HISS predicts that AlB2-type B2Cr (under +2.25% shear between [1-100] and [11-20]) (remark: without LO-TO splitting) has a highest zone-center phonon frequency of 967 cm⁻¹.

DFT (r2SCAN) predicts that NiPt2W in I-4m2 has a resistivity times mean free path, ρλ (in the basal plane) of 8.080 10⁻¹⁶ Ω m² and a resistivity times mean free path, ρλ (along c) of 24.44 10⁻¹⁶ Ω m².

DFT (PBEsol) predicts that ordered Mg0.25Zn0.75Se0.75Te0.25 in Pmm2 has a lowest optical phonon at the zone centre (negative if imaginary) of 46.94 cm⁻¹.

DFT (r2SCAN) gives Ag2PbS3 in Cmc21 (remark: without LO-TO splitting) a highest zone-center phonon frequency of 302 cm⁻¹.

DD-r²SCANH predicts that OSe2Sr3 in P-3m1 (at the lattice parameters of Sr3OS2) has a computed band gap of 3.4 eV.

HSE06+D3 predicts that AsF3 in Ama2 has a volume of 17 Å³ per atom.

DFT (PBEsol) gives Mo3N in R-3c a volume of 13 Å³ per atom.

PET-OMat-S (machine-learned potential) predicts that ordered Sc0.25Ga0.25Al0.5N in Cmmm ((100) plane strained biaxially by +1%) has a mean lattice thermal conductivity at 300 K of 8.307 W/(m K) and a mean lattice thermal conductivity at 300 K with a single isotope of each element of 8.334 W/(m K).

DFT-LDA predicts that wurtzite OZn in P63mc ((10-10) plane strained biaxially by +1.2%) has a volume of 12 Å³ per atom. When unstrained OZn (P63mc) is measured, the volume is 11.80 Å³/atom (diffraction).

optB88-vdW predicts that ilmenite-type O3SnZn (+1.2% uniaxial strain parallel to [0001]) has a computed band gap of 1.4 eV. When unstrained O3SnZn (R-3) is measured, the band gap is 3.7 eV (powder, optical absorption).

PET-OMat-S (machine-learned potential) gives KTe in P63/mmc a lowest optical phonon at the zone centre (negative if imaginary) of 28.94 cm⁻¹.

DFT (r2SCAN) predicts that N2ScY in Pmmn ((001) plane strained biaxially by -0.75%) (remark: without LO-TO splitting) has a highest zone-center phonon frequency of 594 cm⁻¹.

DFT (PBEsol) gives CrCuSe4 in P2/m (at the lattice parameters of CrAuSe4) a density of states within about 0.4 eV of the Fermi level of 0.372 states/eV per atom, a highest zone-centre vibration of the computed cell of 257.4 cm⁻¹ and a largest spin moment on one atom of 2.652 μB.

hybrid DFT (HSE06) predicts that ordered SnCdS0.5TeSe0.5 in Pm (remark: doubtful: it includes the strain energy of another functional's geometry) has a formation energy of -0.4 eV per atom.

SevenNet-l3i5 (machine-learned potential) gives ordered Mg0.5Hg0.5Se in P3m1 a formation energy of -0.7 eV per atom.

DFT (r2SCAN) gives ordered Ta1.5Nb0.5Rh2In in Amm2 (+1.6% (010) biaxial strain, out-of-plane dimension fixed) a lowest optical phonon at the zone centre (negative if imaginary) of 56.54 cm⁻¹.